At the PBE level, In3Al (I4/mmm) (remark: doubtful: it includes the strain energy of another functional's geometry) shows a ΔE_mix vs. I4/mmm In and I4/mmm Al of 121.4 meV atom⁻¹.
According to GFN1-xTB (tight binding), BN (F-43m) (-1.5% biaxial strain in the (001) plane) has a strain-induced change in total energy of 7.189 meV atom⁻¹ and a mean in-plane stress σ∥ (positive = tensile) of -13.33 GPa.
At the PBEsol level, zinc-blende gallium arsenide (-1% (001) biaxial strain) shows a V/N of 22 Å³ per atom. As measured, unstrained GaAs (F-43m) has a volume of 22.59 Å³/atom (diffraction).
According to EAM (force field), TiCuAl2 (R3m) (remark: without LO-TO splitting) has a top zone-centre optical mode of 292 cm^-1.
According to PBEsol, zinc-blende gallium phosphide (-3% (111) biaxial strain) has a bulk modulus of 103 GPa. In experiments on unstrained GaP (zincblende, F-43m), the bulk modulus is 88.7 GPa.
At the MS2 level, A15 Nb3Sn (Pm-3n) shows a V/N of 18 Å³ per atom. Measurements on it find a volume of 18.42 Å³/atom (diffraction).
At the PBEsol level, half-Heusler PtHfGe (+2% (110) biaxial strain) shows a vL (polycrystal) of 4.265 km/s, a polycrystalline transverse sound velocity of 2.214 km/s and a θD from elastic constants of 274.3 K.
At the PBEsol level, β-lithium antimonide (ε_[110] = +1.6%, uniaxial) shows a hole effective mass (harmonic mean over directions) of 0.272 m_0, a GH of 27.00 GPa, a Young's modulus (Voigt–Reuss–Hill average) of 63.52 GPa, a strain-induced change in total energy of 0.802 meV atom⁻¹ and a uniaxial stress (+ tensile, − compressive) of 0.975 GPa.
According to PBEsol, potassium telluride (K2Te) (Fm-3m) (-1% (001) biaxial strain) has a bulk modulus of 16 GPa.
According to PBE, rock-salt strontium sulfide (ε_[001] = -0.5%, uniaxial) has a hole effective mass (harmonic mean over directions) of 0.519 m_0, a strain-induced change in total energy of 0.222 meV atom⁻¹ and a uniaxial stress (+ tensile, − compressive) of -0.531 GPa.
According to PET-OMat-S+D3(BJ) (machine-learned potential), Al4As3P (P-43m) has a vL (polycrystal) of 6.190 km/s, a polycrystalline transverse sound velocity of 3.465 km/s and a θD from elastic constants of 409.1 K.
According to PBE, AlB2-type TaB2 (P6/mmm) has a V/N of 9 Å³ per atom. Experiment gives it a volume of 8.81 Å³/atom (diffraction).